ordered CsPbBr0.5Cl2.5 in No. 139 was studied in DFT (r2SCAN), where its electron effective mass equals 0.26 electron masses.
The (10-10) surface of wurtzite ZnTe in P63mc (11.1 Å film) was studied in HSE06@PBE, where its calculated smallest direct gap equals 2.557 eV. Measurements on ZnTe (P63mc) find a band gap of 2.3 eV (nanostructure, micro-photoluminescence of single nanowires at room temperature).
Within PBE0@PBE, the AlIn2P2As(11-20) surface in No. 156 (t_film = 4.2 Å) is found to have a calculated band gap of 3.25 eV.
Within SevenNet-l3i5 (machine-learned potential), Ta_V⁰ in Ta2VC3 (tantalum vanadium carbide) in No. 164 (vs. pure elements, 24 atoms/cell) is found to have a formation energy of -0.26 eV.
A thin film exposing the (100) face of TiNiSi2 (titanium nickel silicide) (thickness: approx. 8 Å, indexing: ordered cell, substitution: Zr for outermost Ti) was studied in RPBE, where its calculated band gap equals 0.00 eV.
The (001) facet of NaMgAs (sodium magnesium arsenide) in No. 129 (t_film = 14.2 Å) was studied in LAK, where its electron affinity equals 1.50 eV.
FeTeO4F in No. 15 was studied in DFT (r2SCAN) (remark: not the ground state), where its magnetic moment equals 0.71 μB per atom.
Ag substituting for Cu in Au2CuSn3 in P63/mcm (16.7% Ag) was studied in DFT (r2SCAN), where its density of states within about 0.4 eV of the Fermi level equals 0.340 states/eV per atom.
The (100) facet of W2CoB2 (tungsten cobalt boride) in No. 71 (t_film = 4.7 Å) was studied in DFT (LDA) (remark: doubtful: it includes the strain energy of another functional's geometry), where its surface energy equals 4.69 J/m².
SnGeSiN4 in P21/m was studied in DFT (LDA), where its static dielectric constant equals 10.7.
Within WC, Ga2In4As2PSb3 in No. 5 (remark: doubtful: it includes the strain energy of another functional's geometry) is found to have a formation energy of -0.14 eV per atom.
A sheet of ZrNCl in R-3m (1 layer) was studied in PBE+D2, where its electron affinity equals 4.76 eV.
Ge_P in a sheet of elemental phosphorus (P) (1 in every 32 substituted) was studied in HSE06@PBE, where its calculated gap between filled and empty levels equals 1.093 eV, its net spin moment of the cell equals 1 μB and its largest spin moment on one atom equals 0.123 μB.
Bi substituting for Ag in Cr2AgTe4 in I41/amd (1 in 4) was studied in SevenNet-l3i5 (machine-learned potential), where its substitution energy equals 0.37 eV.
WNiPbSrO6 in No. 216 was studied in DFT (r2SCAN), where its formation energy equals -2.19 eV per atom.
Within LAK, the (110) facet of aluminum orthotantalate (AlTaO4) in No. 12 (t_film = 3.6 Å) (remark: doubtful: it includes the strain energy of another functional's geometry) is found to have a surface energy of 0.97 J/m².